First-principles data

TPSS run on HfTi₅N₆ (space group C2/m) finished: DOS near EF (about ±0.4 eV) = 0.396 states/eV per atom
GGA-PBE run on LiCdB₂ (space group P6̄m2), under 6 GPa finished: cell length a = 4.100 angstrom, cell parameter along the c axis = 3.217 angstrom, density = 4.998 g/cm3, mean nearest-neighbour (NN) spacing = 1.988 angstrom, average Cd-site bond length (3 nearest neighbors) = 2.367 angstrom
MACE-MPA-0 (machine-learned potential) run on Zr₂TiNbN₄ (space group Pmmm) finished: Hill-averaged shear modulus GH = 114.9 GPa, E_Hill = 301.9 GPa, Voigt-Reuss-Hill Poisson ratio ν_VRH = 0.314, longitudinal sound velocity vl (polycrystalline) = 7.817 km s⁻¹, polycrystalline shear wave velocity = 4.071 km s⁻¹, ΘD (elastic) = 603.4 K
GGA-PBEsol run on Hf₂TiNb₂N₅ (space group Immm), (010) biaxial strain, ε = +2.25% finished: largest Ti–ligand distance in the first coordination shell = 2.195 angstrom, strain component in the direction normal to (010) = -0.788 %
LDA run on iron oxyfluoride (FeOF) (space group Pmn2₁) finished: highest spin moment of any atom = 3.808 μ_B [observed: FeOF (P42/mnm): ordered moment 4.8 μB (for Fe, 4.2 K)]
PBEsol0 run on ordered In₀.₈Al₀.₂N (space group R3m) finished: calculated electronic band gap = 1.51 eV
SevenNet-l3i5 (machine-learned potential) run on Pb₂TiSiO₆ (space group P4/mmm) finished: enthalpy of formation = -2.07 eV atom⁻¹
GGA-PBEsol run on VSi (space group Amm2), under uniaxial strain of +1% in the [001] direction, other dimensions fixed finished: DOS near EF (about ±0.2 eV) = 0.556 states/eV per atom, ⟨vF⟩ = 4.428 10⁵ m/s
rev-vdW-DF2 run on Sn₂Pb₂S₃Te, 2D sheet finished: enthalpy of formation = -0.44 eV atom⁻¹
GGA-PBEsol run on Ba2SrTi3O9 (space group P3m1) (remark: doubtful: it includes the strain energy of another functional's geometry) finished: enthalpy of formation = -3.19 eV atom⁻¹
PBE+D3(BJ) run on ordered Ga₀.₅Al₀.₅Bi (space group P4̄m2) finished: calculated electronic band gap = 0.00 eV
GGA-PBE run on Eu2OTe (space group R-3m), +0.8% uniaxial strain along [11-20] finished: magnetic moment per atom = 3.50 μB/atom
GW (G0W0 from PBE) run on rock-salt rubidium bromide, under 0.5 GPa finished: calculated smallest direct gap = 6.745 eV [observed: RbBr (Fm-3m) at ambient pressure: band gap 7.2 eV]
GGA-PBE run on PbCdTe₂ (space group R3m) finished: density = 5.671 g/cm3, mean nearest-neighbour (NN) spacing = 2.942 angstrom, cell length a = 4.709 angstrom, cell parameter along the c axis = 26.29 angstrom, mean first-shell distance at the Te site = 2.977 angstrom
GW (G0W0 from PBEsol) run on SnC₇ (space group P4̄3m), in the GeC₇ lattice finished: calculated smallest direct gap = 2.230 eV
LDA run on titania(B) finished: V/N = 11.5 Å3/atom [observed: TiO2 (P42/mnm): volume 10.39 Å³/atom (diffraction)]
LDA run on TaVS₅ (space group Pmm2), under 3 GPa finished: magnetic moment per atom = 0.02 μB/atom
rVV10 run on ordered Ge₀.₃Si₀.₇ (space group R3m), under 1.5 GPa finished: calculated smallest direct gap = 0.856 eV
HSE06@PBE run on InAl3O6 (space group Pm) finished: calculated electronic band gap = 3.48 eV
Stillinger-Weber (force field) run on ordered Cd₀.₅Zn₀.₅Se (space group R3m) finished: V/N = 25.1 Å3/atom
GGA-PBEsol run on cuprokalininite (copper thiochromite), under 5 GPa finished: magnetic moment per atom = 0.72 μB/atom [observed: CuCr2S4 (spinel, Fd-3m) at ambient pressure: saturation moment per atom 0.657 μB (4.5 K)]
PET-OMAD-S (machine-learned potential) run on HfZr (space group P-6m2) finished: V/N = 22.1 Å3/atom
GGA-PBE run on MoNbN₂ (space group P6̄m2) finished: V/N = 10.4 Å3/atom
SevenNet-0 (machine-learned potential) run on SnGeSi₂O₈ (space group Pm), (010) biaxial strain, ε = +2% finished: V/N = 9.8 Å3/atom